DFT results

PBE gives calcium copper titanate in #204 (biaxial ε_∥ = +1.5%, (001) plane) a mass per unit volume of 4.813 g/cc, an average distance from each atom to its closest neighbor of 2.017 angstrom, a minimum distance from Ca to its nearest neighbors of 2.612 angstrom, a longest Ca bond length in the first coordination shell of 2.657 angstrom and a perpendicular strain ε_⊥ along the (001) normal of -0.924 %.

PBEsol gives Al3P2As in #44 (ε_[001] = -1%, uniaxial) a softest optical mode frequency at q = 0 (negative if unstable) of 105.7 cm^-1 and a ⟨ε_∞⟩ of 8.726.

r2SCAN predicts that Ag3VO4 in P-1 (+3% biaxial strain in the (001) plane, other dimensions held) has a reciprocal of the direction-averaged inverse hole effective mass of 1.284 m0, an E(ε) − E(0) of 8.444 meV per atom and a mean in-plane stress σ_∥ (positive = tensile) of 2.947 GPa.

LDA gives WNb3 in #10 a softest optical mode frequency at q = 0 (negative if unstable) of 138.9 cm^-1.

r2SCAN gives rock-salt YSb in Fm-3m a mass per unit volume of 5.838 g/cc, an average distance from each atom to its closest neighbor of 3.106 angstrom, a lattice parameter a of 6.212 angstrom and an average distance from the Sb site to its 6 nearest neighbors of 3.106 angstrom. Experimentally, it has a density of 5.97 g/cm³ (cubic) and a = 6.165 Å (single crystal, 293 K, single-crystal X-ray diffraction).

PBE+U gives NaMnSiO4 in Pnma a formation energy of -2.56 eV per atom.

PBEsol predicts that Cs2HfS3 in #11 (ε_[001] = -2.25%, uniaxial) has a longest Hf bond length in the first coordination shell of 2.688 angstrom and a mean transverse strain ε_trans of 0.614 %.

LDA gives rhombohedral nickel selenide an atomic volume of 14.9 Å³/atom. Experimentally, NiSe (P63/mmc) has a volume of 15.51 Å³/atom (diffraction).

PBEsol predicts that InAlAsP in Pmn21 (remark: without LO-TO splitting) has a highest-frequency Γ mode without LO–TO splitting of 415 cm^-1.

PET-OMat-S (machine-learned potential) gives GaAl4Sb5 in #8 ((100) plane strained biaxially by +2.4%, remaining dimensions unchanged) an E(ε) − E(0) of 11.71 meV per atom and a mean in-plane stress σ_∥ (positive = tensile) of 2.468 GPa.

PBE+D3(BJ) gives Ca2GaSn in Amm2 (remark: doubtful: it includes the strain energy of another functional's geometry) a formation energy of -0.63 eV per atom.

PBE predicts that Nb2AlC MAX phase in #194 (biaxial ε_∥ = -1.5%, (0001) plane) has a lattice parameter a of 3.069 angstrom, a unit cell dimension c of 14.10 angstrom, a mass per unit volume of 6.492 g/cc, an average distance from each atom to its closest neighbor of 2.350 angstrom, a minimum distance from Nb to its nearest neighbors of 2.175 angstrom and a longest Nb bond length in the first coordination shell of 2.175 angstrom. In experiments on unstrained Nb2AlC (P63/mmc), a = 3.107, c = 13.888 Å (polycrystal, aluminium-poor samples) and the density is 6.5 g/cm³.

LDA gives WVS2Se2 in #156 an electronic density of states at the Fermi level N(E_F) of 0.647 states/eV per atom and a largest on-site spin moment of 0.000 μB.

r²SCAN+rVV10 gives orthorhombic iron selenide in #67 (biaxial ε_∥ = -0.75%, (001) plane) (remark: doubtful: so small a gap may close between the k-points) a calculated band gap E_g of 0.02 eV.

HSE06@PBE gives ZnS in P3m1 a calculated band gap E_g of 3.33 eV. As measured, ZnS (β, F-43m) has a band gap of 3.6 eV (0 K).

PBE0@PBE predicts that lithium hydroxide in #129 has a calculated E_g^dir of 6.934 eV.